Computed values

formula  symmetry  system  functional  result  lab value
PrNdN2  R-3m, #166  -  r2SCAN+rVV10  E_form -1.62 eV per atom  -
GdHCl  R-3m, #166  -  r2SCAN+rVV10  net spin moment 0.00 μB/atom  -
CaGeF6  R-3, #148  -  HSE06 hybrid DFT  computed band gap 8.83 eV  -
Ti4FeSi3  I4/mcm, #140  -  r2SCAN meta-GGA  crystal density 4.80 g/cc; energy above the convex hull of competing phases 22 meV per atom; E_coh per atom 5.40 eV per atom; N(EF) 0.67 per eV per atom  -
IrTe2I  Pca2_1, #29  -  HSE06 hybrid DFT  computed band gap 1.40 eV  -
CsLuO2  I-42d  -  r2SCAN meta-GGA  crystal density 6.21 g/cc; energy above the convex hull of competing phases 30 meV per atom; E_coh per atom 5.48 eV per atom  CsLuO2 (phase not stated): density = 7.8 g/cm³
NbS2Cl2  C2/m, #12  -  HSE06+D3  net spin moment 0.00 μB/atom  -
B4P2O11  Cm, #8  -  r2SCAN meta-GGA  net spin moment 0.00 μB/atom  -
Ge2Si7Cl  R-3m, #166  start: r²SCAN  GW (G0W0@r2SCAN)  computed band gap 1.39 eV  -
In3Hf4Ta3O20  P2_1, #4  -  r2SCANh  computed band gap 4.45 eV  -
Tl2MgThS4  C2/c  -  HSE06 hybrid DFT  computed band gap 2.13 eV  -
KHg  P-1, #2  -  r2SCAN meta-GGA  volume per atom 37.4 Å³/atom  volume = 36.73 Å³/atom (diffraction)
ScGeBO5  C2/c  -  r2SCAN meta-GGA  volume per atom 9.1 Å³/atom  -
Sc2AlTe2Br5  C2/m  -  r2SCAN+D4  volume per atom 32.0 Å³/atom  -
CaIr2H4  I4_1/a, #88  -  r2SCAN meta-GGA  E_form -0.31 eV per atom  -
SrCuF4  I4/mcm, #140  -  r2SCAN+rVV10  largest local moment 0.76 μB; magnetization 0.00 T; energetic preference for ferromagnetism over the lowest-lying alternative ordering -1 meV per magnetic atom  -
K2MgZnSb2  P-4m2  -  rev-vdW-DF2  E_form -0.51 eV per atom  -
Cs3NiO2(O2)2  P-1  -  r2SCAN+U  E_form -1.10 eV per atom  -
VWP2  P6_3/mmc, #194  -  r2SCAN meta-GGA  K0 213 GPa  -
LiBiGeO4  I-4, #82  -  r2SCAN meta-GGA  volume per atom 12.4 Å³/atom  -
CrNiAs  P-62m, #189  non-spin-polarized  r2SCAN meta-GGA  E_form 0.00 eV per atom  -
CsSrBr3  Cmcm  -  optB86b-vdW  volume per atom 38.0 Å³/atom  -
ScCoH3  Cmcm, #63  -  r2SCAN meta-GGA  G-modulus 80 GPa; modulus of elasticity in tension 197 GPa  -
Cs2Li2(O2)(OH)2  Immm, #71  -  r2SCAN meta-GGA  net spin moment 0.00 μB/atom  -
Mn2CoNiGe2  Pmc2_1, #26  -  r2SCAN meta-GGA  crystal density 7.70 g/cc; energy above the convex hull of competing phases 20 meV per atom; E_coh per atom 4.19 eV per atom; N(EF) 0.38 per eV per atom  -
Sr2RhSi3  P6/mmm  -  r2SCAN meta-GGA  volume per atom 22.9 Å³/atom  -
Mn2CrSi  Fm-3m, #225  -  DFT (PBE)  net spin moment 0.00 μB/atom  -
vanadium(III) oxyfluoride  Fddd, #70  -  DFT (PBE)  crystal density 4.58 g/cc; energy above the convex hull of competing phases 131 meV per atom; E_coh per atom 5.63 eV per atom; N(EF) 0.97 per eV per atom  VOF (rutile, P42/mnm): density = 4.41 g/cm³ (X-ray density, X-ray cell)
vanadium pentoxide  C2/m, #12  -  DD-r2SCANH  computed band gap 4.40 eV  V2O5 (orthorhombic layered (Pmmn)): optical gap = 2.38 eV (optical reflectance)
Cs2HfP2  Ibam, #72  -  DFT (PBE)  net spin moment 0.00 μB/atom  -
LiBeSbF6  P2_1, #4  -  r2SCAN meta-GGA  E_form -2.93 eV per atom  -
VMnB  Cmcm, #63  -  r2SCAN meta-GGA  volume per atom 10.5 Å³/atom  -